First-principles data

crystal  symmetry  system  functional  formation enthalpy [eV per atom]  experiment
Tb$_{19}$As$_{7}$Se$_{18}$  P1, #1  -  r2SCAN+rVV10  -2.06  -
Ta$_{12}$Nb$_{3}$Hg$_{3}$N$_{7}$  P$\bar{3}$1m, #162  -  r²SCAN  -0.77  -
BeCdSi$_{2}$As$_{4}$  I$\bar{4}$, #82  -  r²SCAN  -0.21  -
Li$_{2}$CaLuMgAlN$_{4}$  P2$_{1}$/m, #11  -  r²SCAN  -1.21  -
cadmium chloride hydroxide  R$\bar{3}$m, #166  -  r2SCAN+rVV10  -1.25  Cd(OH)Cl (P63mc): formation enthalpy = -498 kJ/mol (powder, 298 K, observed value from the National Bureau of Standards thermochemical tables)
calcium orthoplumbate  Fd$\bar{3}$m, #227  -  r²SCAN  -2.28  -
HfZr$_{2}$TiSi$_{6}$Se$_{2}$  P4mm, #99  -  r²SCAN  -0.69  -
tin(II) fluoride  I4mm, #107  -  r²SCAN  -2.29  SnF2 (C2/c): formation enthalpy = -648.5 kJ/mol (298.15 K)
In2AlAs3  Cc  -  r2SCAN+rVV10  -0.44  -
Pd3Se6S2  R-3  -  r2SCAN+rVV10  -0.25  -
G-phase Hf$_{6}$Pd$_{16}$Si$_{7}$  -  -  LDA  -0.87  -
Ba$_{2}$NdSbO$_{6}$  R$\bar{3}$, #148  -  r²SCAN  -2.86  -
CsH$_{2}$S$_{3}$  P1, #1  -  r2SCAN+rVV10  -0.51  -
PtAg$_{2}$  Immm, #71  -  r²SCAN  -0.01  -
Os$_{9}$Cu$_{7}$Zn$_{2}$H$_{2}$  P3m1, #156  spin-unpolarized  r²SCAN  0.07  -
Hf$_{2}$Ta$_{4}$Rh$_{5}$Ir$_{2}$Sb$_{7}$  C2, #5  -  r²SCAN  -0.69  -
BaNiAs$_{2}$  Cmcm, #63  -  r²SCAN  -0.81  -
SnTcSb$_{10}$As$_{12}$Te$_{36}$  Pm, #6  -  r2SCAN+rVV10  -0.05  -
Ba4Ti6O13N  I4/mmm  -  r²SCAN  -3.22  -
Na$_{7}$EuBe$_{8}$SiO$_{4}$(AsO$_{4}$)$_{7}$  C2, #5  -  PBE0  -2.12  -
Sr2AgAlAs2Se  P2/m  -  HSE06  -1.18  -
MnCoAl$_{2}$  R$\bar{3}$m, #166  -  r²SCAN  -0.37  -
Ti16Ru15Sb  Fm-3m  -  PBEsol  -0.68  -
KBaPdTaO$_{6}$  R3m, #160  -  r2SCAN+rVV10  -2.27  -
PdZr$_{8}$P$_{4}$Se$_{8}$  R$\bar{3}$m, #166  -  r²SCAN  -1.48  -
beta-strontium carbodiimide  -  -  HSEsol  -0.91  SrCN2 (phase not stated): formation enthalpy = -72.5 kcal/mol (298 K)
CdZn$_{3}$SeS$_{3}$  R3m, #160  -  HSEsol  -0.88  -
CaCu$_{2}$O$_{4}$  Ccce, #68  -  r²SCAN  -1.42  -
Bi2RuSbO6(SeO4)2  P-31c  -  r2SCAN+rVV10  -1.06  -
Ta4C3N  Pm-3m  -  r²SCAN  -0.77  -
Lu$_{2}$SeS$_{2}$  P3$_{1}$21, #152  -  r2SCAN+rVV10  -2.23  -
CaSc2SiS2  Cmcm  -  r²SCAN  -1.78  -